Compound & Space group & Case & Theory & Remark & Result & experimental value \\
\hline
CeAuSn & P63mc & - & PET-OMat-S (machine-learned potential) & - & volume 25.6 Å³/atom & volume = 24.89 Å³/atom (diffraction) \\
SnGe (tin germanide) & Pmma & sheared by +2.25% between the [100] and [010] axes & DFT (PBE) & - & mean distance to the nearest neighbour 2.636 Å; shortest distance from Sn to its first shell of neighbours 2.692 Å; longest distance from Sn to its first shell of neighbours 2.825 Å & - \\
In3GaAlSb5 & Cm & - & DFT (PBE) & - & lowest optical phonon at the zone centre (negative if imaginary) 36.64 cm⁻¹ & - \\
YScAlN$_3$ (yttrium scandium aluminum nitride) & Imm2 & pressurized to 4 GPa & DFT (PBEsol) & - & longest distance from N to its first shell of neighbours 2.346 Å; change in volume -1.927 % & - \\
PdHfO$_3$ (palladium hafnium oxide) & R$\bar{3}$ & at the lattice parameters of NiHfO$_3$ & HSE06 hybrid DFT & - & calculated band gap 0.00 eV & - \\
VTiC$_2$ (vanadium titanium carbide) & P$\bar{6}$m2 & - & DFT (PBEsol) & - & formation energy -0.61 eV/atom & - \\
rhombohedral barium metatitanate & - & ε$_{biax}$ = +2% in the (0001) plane & PET-OMat-S (machine-learned potential) & - & volume 14.1 Å³/atom & unstrained BaTiO3 (R3m): volume = 12.84 Å³/atom (diffraction) \\
Ge3SiO8 & R-3 & +0.8% uniaxial strain along [1-100] & PBE+D3(BJ) & doubtful & hole mass (harmonic mean over directions) 0.905 m_e & - \\
cubic perovskite lanthanum aluminium oxide & - & ε$_{biax}$ = -1% in the (111) plane & PET-OMat-S (machine-learned potential) & - & volume 10.9 Å³/atom & unstrained LaAlO3 (Pm-3m): volume = 11.11 Å³/atom (diffraction) \\
wurtzite boron nitride & - & - & DFT (PBEsol) & - & elastic constant C33 1052 GPa; elastic constant C44 333.1 GPa; Poisson's ratio (Hill average) 0.124; Vickers hardness (empirical estimate) 58.86 GPa; longitudinal speed of sound in a polycrystal 16.10 km/s; transverse speed of sound in a polycrystal 10.55 km/s & Knoop hardness = 33.3 GPa (Knoop microhardness), longitudinal speed of sound = 16000 m/s (wurtzite, orientational average, inelastic X-ray scattering), transverse speed of sound = 11450 m/s (wurtzite, orientational average, inelastic X-ray scattering); BN (F-43m): Poisson's ratio = 0.12 (single crystal, dense-aggregate value from single-crystal elastic constants) \\
Zr-Ti-Hg compound Zr$_3$Ti$_3$Hg$_2$ & R32 & ε$_{biax}$ = +2% in the (10$\bar{1}$0) plane & vdW-DF-C09 & - & volume 19.3 Å³/atom & - \\
NaFeNb$_2$O$_6$ (sodium iron niobium oxide) & P4/mmm & pressurized to 10 GPa & PET-OMat-S (machine-learned potential) & - & volume 12.2 Å³/atom & - \\
Rb$_2$InScSe$_4$ (rubidium indium scandium selenide) & I$\bar{4}$2m & - & PET-OMat-S (machine-learned potential) & without LO-TO splitting & highest zone-center phonon 262 cm-1 & - \\
GeSi$_3$O$_8$ & P2/m & - & rigid-ion Morse (force field) & - & volume 8.6 Å³/atom & - \\
In6AsSb5 & P3m1 & - & r2SCAN meta-GGA & doubtful: it includes the strain energy of another functional's geometry & formation energy -0.24 eV/atom & - \\
MnZrO3 & R3c & -3% biaxial strain in the (0001) plane & DFT (PBE) & doubtful & hole mass (harmonic mean over directions) 6.141 m_e & - \\
CdPbSSe & R3m & at the lattice parameters of MgPbSSe & DFT (PBEsol) & - & lowest optical phonon at the zone centre (negative if imaginary) 72.42 cm⁻¹ & - \\
NbW2ReS8 & Pmm2 & +0.8% uniaxial strain along [001] & DFT (PBEsol) & - & calculated smallest direct gap 1.297 eV & - \\
NaLiCl$_2$ (sodium lithium chloride) & P4/mmm & ε$_{biax}$ = -4.5% in the (001) plane & DFT (PBE) & doubtful & lowest optical phonon at the zone centre (negative if imaginary) -107.4 cm⁻¹ & - \\
YSc$_4$InN$_6$ (yttrium scandium indium nitride) & Cm & sheared by +2.4% between the [010] and [001] axes & r2SCAN meta-GGA & without LO-TO splitting & highest zone-center phonon 655 cm-1 & - \\
tungsten(IV) sulfide & - & 2D slab, in-plane ε$_{xx}$ = ε$_{yy}$ = -2% & PBEsol+SOC & - & ionization potential 5.53 eV & - \\
KBiTe$_2$ (potassium bismuth telluride) & R$\bar{3}$m & ε$_{biax}$ = +0.8% in the (0001) plane & SevenNet-l3i5 (machine-learned potential) & - & volume 38.4 Å³/atom & - \\
Ru$_3$PtNi$_3$Ge$_4$ (ruthenium platinum nickel germanide) & P3m1 & ε$_{biax}$ = -0.75% in the (0001) plane & MACE-MPA-0 (machine-learned potential) & - & energy relative to the unstrained cell 1.466 meV/atom; mean in-plane stress, positive in tension -2.195 GPa & - \\
In2Ga2SbP3 & Cmm2 & +1.8% shear strain between [100] and [010] & MACE-MPA-0+D3(BJ) (machine-learned potential) & - & energy relative to the unstrained cell 0.491 meV/atom; shear stress 0.349 GPa & - \\